Calculated properties

DFT-PBE run on barium cadmium tantalate (P-3m1, #164) finished: cell volume per atom = 15.0 A^3/atom
LAK run on NaCl-type lanthanum monotelluride finished: cell volume per atom = 35.9 A^3/atom [measured: volume 32.91 Å³/atom (diffraction)]
DFT (LDA) run on CoNi2Sn6 (I4/mmm, #139), under biaxial strain of -2.4% in the (001) plane, other dimensions fixed finished: near-Fermi-level density of states (DOS, window half-width ≈ 0.2 eV) = 0.357 states/eV per atom, total energy per atom referenced to zero strain = 18.15 meV per atom, half-trace of the in-plane stress tensor (compression negative) = -6.832 GPa
DFT-PBE run on MnFeAs (P4/nmm, #129) finished: lattice constant a = 3.726 Å, lattice constant c = 5.833 Å, density = 7.618 g/cm3, mean distance to the closest neighbouring atom = 2.400 Å [measured: a = 3.735, c = 6.035 Å (Cu2Sb type)]
DFT-PBEsol run on Mo7Ag (C2/m), -1% biaxial strain in the (001) plane finished: maximum first-shell Mo–neighbour separation r_max = 3.249 Å, relative change in the (001) interplanar spacing = 0.971 %
DFT-r2SCAN run on In5Ga3P3Sb5 (Pm), +2.4% biaxial strain in the (100) plane finished: maximum first-shell In–neighbour separation r_max = 2.847 Å, relative change in the (100) interplanar spacing = -2.064 %
DFT-PBE run on NaBr2F (P4/mmm) finished: calculated band gap = 0.54 eV
PBE+D3 run on caesium antimonide (Fm-3m, #225), at p = 2 GPa finished: hole effective mass m_h* harmonically averaged over directions = 0.609 m_0
DFT-HSE06 run on titanic chloride (P2/c, #13), -2.4% (001) biaxial strain finished: calculated band gap = 3.63 eV
MACE-MPA-0 (machine-learned potential) run on YBiCr2O6 (R3, #146) finished: cell volume per atom = 12.9 A^3/atom
Vashishta (force field) run on 2H-silicon carbide (P6_3mc, #186), -1% strain applied along the [0001] axis finished: cell volume per atom = 10.1 A^3/atom [measured: unstrained SiC (P63mc): volume 10.34 Å³/atom (diffraction)]
PET-OMat-S (machine-learned potential) run on Sr2WMoO6 (Fm-3m, #225) finished: isotropic shear modulus μ (Hill approximation) = 51.51 GPa, VRH-averaged elastic modulus E = 138.4 GPa, elastic constant C11 = 225.6 GPa, elastic constant C12 = 108.1 GPa, elastic constant C44 = 47.19 GPa, isotropic Poisson ratio (VRH) = 0.343
DFT-PBE run on ScLuAl2O6 (P-3m1, #164) finished: m_e* = 0.42 m_0
DFT-PBEsol run on Li2NbSe2 (P-4m2), +1.6% biaxial strain in the (001) plane finished: cell volume per atom = 20.4 A^3/atom
PET-MAD-S 1.6 (machine-learned potential) run on LaLuO3 (Pnma), at 4 GPa finished: cell volume per atom = 14.0 A^3/atom
DFT-PBE run on fluorite-type purple gold, at p = 6 GPa finished: cell volume per atom = 17.6 A^3/atom [measured: AuAl2 (Fm-3m) at ambient pressure: volume 18.00 Å³/atom (diffraction)]
DFT (LDA) run on InGa3N2As2 (Amm2, #38) finished: near-Fermi-level density of states (DOS, window half-width ≈ 0.2 eV) = 0.177 states/eV per atom
vdW-DF-C09 run on Sr2HfSnO6 (P4/mmm, #123) finished: calculated direct band gap = 2.885 eV
DFT (LDA) run on half-Heusler TaFeSb (F-43m), +1.5% uniaxial strain along [110] (remark: doubtful) finished: hole effective mass m_h* harmonically averaged over directions = 0.948 m_0
DFT (LDA) run on KLiBi2O6 (R32, #155), -2% strain applied along the [1-100] axis finished: total energy per atom referenced to zero strain = -17.06 meV per atom, stress along the uniaxial loading direction (positive for tension) = -3.735 GPa
DFT-PBEsol run on skutterudite LaRu4P12 finished: cell volume per atom = 15.2 A^3/atom
DFT-PBE run on InAlSe3 (P6_3/mmc, #194), fixed InAlS3 cell finished: mean distance to the closest neighbouring atom = 2.438 Å, average distance from the Se site to the atoms in its nearest-neighbour shell = 2.538 Å
DFT-PBE run on InGaSe2, sheet finished: m_e* = 0.16 m_0
SevenNet-0 (machine-learned potential) run on TiHf2NbO8 (Pmmm, #47) finished: isotropic shear modulus μ (Hill approximation) = 77.22 GPa, VRH-averaged elastic modulus E = 205.9 GPa, isotropic Poisson ratio (VRH) = 0.333, longitudinal sound speed in the polycrystalline material = 6.570 km s⁻¹, isotropic aggregate V_S = 3.287 km s⁻¹, Debye characteristic temperature from elastic data = 478.0 K
DFT-PBEsol run on TaWN2 (Pmm2, #25), under biaxial strain of +1% in the (010) plane, other dimensions fixed finished: lowest zone-center optical phonon frequency (negative if imaginary) = 131.7 cm-1
DFT-PBEsol run on Fe2CoPd2Ni3 (C2/m, #12) finished: calculated band gap = 0.00 eV
PET-OMat-S (machine-learned potential) run on PtPdSi2 (P2_1/m, #11) finished: isotropic shear modulus μ (Hill approximation) = 65.04 GPa, VRH-averaged elastic modulus E = 171.5 GPa
DFT-PBE run on Li2In2SiGe3O12 (P1, #1) finished: hole effective mass m_h* harmonically averaged over directions = 2.721 m_0
PBE0@PBE run on WMoS4, atomically thin sheet, fixed WMoSe4 cell finished: calculated band gap = 2.19 eV
r2SCAN+D4 run on CuGaSiO4 (Cc, #9), -0.5% (001) biaxial strain finished: total energy per atom referenced to zero strain = 0.332 meV per atom, half-trace of the in-plane stress tensor (compression negative) = -0.977 GPa
r2SCAN+rVV10 run on AlB3As4 (Imm2, #44) (remark: doubtful: the average over energy may be far from the value at the Fermi level itself, and can even change the other way) finished: near-Fermi-level density of states (DOS, window half-width ≈ 0.4 eV) = 0.139 states/eV per atom
DFT-PBEsol run on cubic barium titanium oxide (Pm-3m, #221), +1% strain applied along the [110] axis (remark: without LO-TO splitting) finished: highest phonon wavenumber at q = 0 (without LO–TO splitting) = 468 cm-1 [measured: unstrained BaTiO3 (P4mm): highest zone-centre phonon 519 cm⁻¹ (polycrystal, Raman)]